{"formula": "Al4C2Ge", "sg": "R3m", "xc": "LDA", "V/N [Å3/atom]": 14.0}
{"formula": "ZnGeN2", "sg": "P21/c", "xc": "PBEsol", "V/N [Å3/atom]": 12.0, "expt.": "ZnGeN2 (Pna21): volume 11.40 Å³/atom (diffraction)"}
{"formula": "CuPt-ordered GaAlAs2", "sg": "R3m", "case": "-1.5% uniaxial strain along [1-100]", "xc": "PET-OMat-S (machine-learned potential)", "remark": "without LO-TO splitting", "maximum zone-center phonon frequency (no LO-TO splitting) [cm-1]": 351}
{"formula": "GeO2Sn", "case": "freestanding sheet, +1.2% uniaxial strain along a shortest lattice vector", "xc": "WC", "VBM depth below vacuum [eV]": 5.37}